* Na2LiSb (F-43m): PBEsol incompressibility 26 GPa
* SrPbP (P4/nmm): PBEsol average volume per atom 29.1 Å³ per atom
* AcCuOTe (P4/nmm), +2% (001) biaxial strain: r2SCAN average volume per atom 22.1 Å³ per atom
* RuZn2 (P4/mmm): HSE06 E_f -0.01 eV atom⁻¹
* Mg2CuInS4 (I-42m): PET-MAD-S 1.6 (machine-learned potential) E_f -1.16 eV atom⁻¹
* AgNaSn2Cl6 (R3): PBEsol (remark: without LO-TO splitting) highest phonon wavenumber at q = 0 (without LO–TO splitting) 237 1/cm
* K2NaOI (P4/mmm): HSE06 E_f -1.31 eV atom⁻¹
* Sc4In3N7 (R3m), -1.5% uniaxial strain parallel to [0001]: LDA theoretical band gap 0.75 eV
* Mo2Zn (P-3m1): SevenNet-l3i5 (machine-learned potential) E_f 0.13 eV atom⁻¹
* MgSc4C2S (P-6m2): vdW-DF-cx (remark: doubtful: it includes the strain energy of another functional's geometry) E_f -0.95 eV atom⁻¹
* LiFeCl6 (P-1), lattice parameters set to LiRuCl6 values: M08-SO theoretical band gap 2.96 eV
* lime (CaO), +0.8% (111) biaxial strain: N12 static dielectric constant κ 17.0 [expt.: unstrained CaO (Fm-3m): static permittivity 11.8 (ceramic, at 1 MHz)]
* MgCdZnWO6 (R3): r²SCAN+D3(BJ)-ATM wavenumber of the lowest-lying optical phonon at the Brillouin zone centre (negative if imaginary) 60.67 1/cm, average ε∞ 4.679, mean long-wavelength refractive index 2.163, optical birefringence (extraordinary minus ordinary) -0.057
* YSbO3 (R3m): PET-OMat-S (machine-learned potential) average volume per atom 18.2 Å³ per atom
* BaLa2HfO6 (R3): r²SCAN+D3(BJ) average ε∞ 4.071, mean long-wavelength refractive index 2.018, optical birefringence (extraordinary minus ordinary) -0.065
* MgZnO2 (R3m), +3.6% biaxial strain in the (10-10) plane: LDA E_strained − E_unstrained 16.70 meV per atom, average in-plane stress (σxx + σyy)/2 (tensile > 0) 6.379 GPa
* In3N2P (P3m1), +1% uniaxial strain along [11-20]: mBEEF electronic DOS in a window of about ±0.4 eV centered on the Fermi energy 0.062 states/eV per atom
* Ca2In2O5 (I-42m): r²SCAN+D4 average volume per atom 14.6 Å³ per atom
* Ta2NbC3 (P4/nmm): WC average volume per atom 11.1 Å³ per atom
* CdSiBi2 (I-42d), uniaxial ε_[100] = +2%, ε⊥ = 0: PET-OMat-S (machine-learned potential) E_strained − E_unstrained 1.971 meV per atom, applied uniaxial stress (σ > 0 for tension) 0.894 GPa
* Mg2NF (I41/amd), -1% biaxial strain in the (110) plane: PET-OMat-S (machine-learned potential) Tr(κL)/3 at 300 K 13.15 W/mK, lattice thermal conductivity perpendicular to the c axis at 300 K 14.93 W/mK, lattice thermal conductivity κL along c at 300 K 9.606 W/mK, lattice thermal conductivity (κxx + κyy + κzz)/3 at 300 K with one isotope per element 13.40 W/mK
* LaScO3 (R3c): HSE06 theoretical minimum vertical band gap 5.881 eV [expt.: LaScO3 (Pnma): band gap 6.0 eV (onset of optical conductivity)]
* ruthenium tetraphosphide (C2221): DD-RSH-CAM theoretical band gap 1.36 eV [expt.: RuP4 (r, CdP4 type, P21/c): band gap 0.38 eV (powder, 300 to 500 K, thermal gap, twice the resistivity activation energy, resistivity vs temperature)]
* MgHg4SSeTe3 (Cm): r2SCAN average volume per atom 31.4 Å³ per atom
* Na2HgSiS2Se2 (Fmm2): HISS+SOC average volume per atom 25.9 Å³ per atom
* SrCaIr4Ge4 (Cmmm), +1.5% (001) biaxial strain: SCAN electronic DOS in a window of about ±0.2 eV centered on the Fermi energy 0.246 states/eV per atom, E_strained − E_unstrained 6.190 meV per atom, average in-plane stress (σxx + σyy)/2 (tensile > 0) 3.589 GPa
* GaAlSb2 (Pmm2): MGGAC hole eff. mass (directional harmonic avg.) 0.208 m₀
* titanium monosulfide (I41md): B3PW91 average volume per atom 14.6 Å³ per atom [expt.: TiS (R-3m): volume 14.86 Å³/atom (diffraction)]
* TaAlCu4 (F-43m): r2SCAN E_f 0.05 eV atom⁻¹
* Sr2LuFeO6 (Fm-3m): HSEsol (remark: not the ground state) wavenumber of the lowest-lying optical phonon at the Brillouin zone centre (negative if imaginary) -114.8 1/cm
* Mo8Pd (I4/mmm), lattice parameters set to Nb8Pd values: MACE-MPA-0 (machine-learned potential) (remark: without LO-TO splitting) highest phonon wavenumber at q = 0 (without LO–TO splitting) 168 1/cm
* Sc2InN3 (I4/mmm): B3LYP theoretical minimum vertical band gap 2.071 eV